Calculated properties

Compound, Symmetry, Case, Functional, Remark, Result, experiment
B2 ScAg(1 1 0) surface, Pm-3m, 12.2 Å slab, PW91, -, surface energy 1.2 J/m², -
Li4MgHg2Ge, R3m, "substitutional Al on the Hg site (Al(Hg)) (8-fold site), 1 in every 8 substituted", r2SCAN meta-GGA, doubtful: it includes the strain energy of another functional's geometry, substitution energy 0.6 eV, -
L10 PdAu, P4/mmm, "(110) surface, 10.0 Å film", EAM (force field), -, surface energy 1.3 J/m², -
In3GaP4, P-43m, -, DFT (PBE), -, hole mass (harmonic mean over directions) 0.124 m_e, -
orthorhombic SiP2, Pbam, "sheet, 2 layers", HSE06@PBE, -, electron affinity 3.9 eV, -
MnCoFe4O8, F-43m, -, PBE+U, -, largest spin moment on one atom 4.521 μB, -
zinc-blende AlP, F-43m, -, DFT (PBE), -, lattice constant a 5.508 Å; density 2.304 g/cm³; mean distance to the nearest neighbour 2.385 Å; mean distance from Al to its 4 nearest neighbours 2.385 Å, "a = 5.45 Å (300 K), density = 2.4 g/cm³ (cubic, 300 K)"
VMoN2(10-10) surface, P-3m1, 9.6 Å slab, r2SCAN meta-GGA, -, density of states within about 0.2 eV of the Fermi level 0.473 states/eV per atom, -
Al3InN4, P-43m, "neutral N interstitial, 32-atom cell, from the pure elements", DFT (PBE), -, defect formation energy 3.9 eV, -
In2AlGaS6, R3, -, DFT (PBEsol), -, density 4.404 g/cm³; mean distance to the nearest neighbour 2.418 Å; lattice constant a 6.328 Å; lattice constant c 16.92 Å; mean distance from Ga to its 6 nearest neighbours 2.488 Å; mean distance from Al to its 6 nearest neighbours 2.435 Å, -
Pd4Ni2Ge3, Amm2, -, r2SCAN meta-GGA, -, lattice constant a 3.554 Å; lattice constant b 10.90 Å; lattice constant c 6.497 Å; density 10.04 g/cm³; mean distance to the nearest neighbour 2.431 Å; mean distance from Ge to its 9 nearest neighbours 2.533 Å, -
InGaSe2, R3m, "sheet, 1 layer", PBE+D3(BJ), -, cleavage energy 0.3 J/m², -
In2GaP2As(0 1 0) surface, Imm2, 12.3 Å slab, DFT (PBEsol), -, ionization potential 5.0 eV, -
Co, -, "film, in (111) orientation,, approximately 8 Å thick, with Rh on the outermost Co sites", DFT-LDA, -, density of states within about 0.2 eV of the Fermi level 1.568 states/eV per atom; spin polarisation near the Fermi level -27.00 %; largest spin moment on one atom 1.772 μB, -
Zn3SSe2(1 0 0) surface, Cmc21, 11.7 Å slab, PBE+D3(BJ), -, calculated band gap 2.2 eV, -
Al2InB3Sb3As3, Cm, -, r2SCAN meta-GGA, -, density 5.037 g/cm³; mean distance to the nearest neighbour 2.298 Å; lattice constant a 6.760 Å; lattice constant b 11.75 Å; lattice constant c 6.935 Å; β of the conventional cell 108.7 °, -
hexagonal ZnS(10-10) surface, -, 16.2 Å slab, HSE06 hybrid DFT, -, calculated band gap 3.6 eV, "bulk ZnS (2H, P63mc): band gap = 3.91 eV (2 K, gap at Gamma)"
omega-phase Ti(0001) surface, -, 9.3 Å slab, DFT (PBE), -, density of states within about 0.2 eV of the Fermi level 1.085 states/eV per atom, -
B3P2N, Cmc21, -, DFT (PBEsol), -, mean electron mass 0.36 electron masses, -
Zn6STe5, P-4m2, "neutral interstitial Zn (Zn(i)), supercell size: 24 atoms", PBEsol+D3, -, calculated gap between filled and empty levels 0.000 eV, -
ordered NiGe0.5Si0.5, Pmm2, -, DFT-LDA, -, density of states within about 0.2 eV of the Fermi level 0.311 states/eV per atom; mean Fermi velocity 5.773 10⁵ m/s, -
NaLiCa2H2Si2O8, P1, -, HSE06@PBE, -, calculated band gap 6.6 eV, -
zinc-blende GaN, F-43m, -, PET-OMAD-S (machine-learned potential), -, volume 11 Å³ per atom, GaN (P63mc): volume = 11.52 Å³/atom (diffraction)
LiAlO2, P41212, -, DFT (PBE), -, hole mass (harmonic mean over directions) 2.579 m_e, -